Calculations on Ge2Si in I4/mmm with WC (remark: doubtful: it includes the strain energy of another functional's geometry) yield a relative energy vs. the P3m1 polymorph of 347.8 meV/atom.
With HSE06+D3(BJ), we obtain for the rubidium silver iodide RbAgI2 in P-3m1 a computed VBM–CBM gap of 3.38 eV.
With DFT-PBEsol, we obtain for ordered Ga0.75Al0.25P in Amm2 (at p = 1.5 GPa) (remark: doubtful) an electron band mass of 0.42 m_0.
Calculations on ordered AlP0.5As0.5 in P3m1 (+3.6% isotropic strain within the (0001) plane) with DFT-PBE yield a unit-cell parameter a of 4.106 angstrom, a c of 6.413 angstrom, a ρ of 2.835 g/cm3, a mean NN distance of 2.441 angstrom, a d_min(Al–first shell) of 2.399 angstrom and a maximum first-shell bond length around aluminum of 2.507 angstrom.
With CHGNet 0.3.0+D3(BJ) (machine-learned potential), we obtain for strontium nitride chloride in R-3m (+1% isotropic strain within the (0001) plane) (remark: without LO-TO splitting) a top zone-centre optical mode of 298 cm-1.
In the lab, Sc (P63/mmc) shows a density of 2.99 g/cm³ (hex) and a = 3.309, c = 5.268 Å (α, 298 K). With DFT-PBEsol, we obtain for hcp scandium a ρ of 3.155 g/cm3, a mean NN distance of 3.168 angstrom, a unit-cell parameter a of 3.279 angstrom, a c of 5.080 angstrom and an average distance from the Sc site to its 12 nearest neighbors of 3.224 angstrom.
In experiments on ZnS (F-43m), the highest zone-centre phonon is 277.5 cm⁻¹ (16 K, Raman scattering). With DFT-PBEsol, we obtain for wurtzite zinc monosulfide (remark: without LO-TO splitting) a top zone-centre optical mode of 337 cm-1.
With PET-MAD-S 1.6 (machine-learned potential), we obtain for InGa3P2Sb2 in R3m (remark: without LO-TO splitting) a top zone-centre optical mode of 349 cm-1.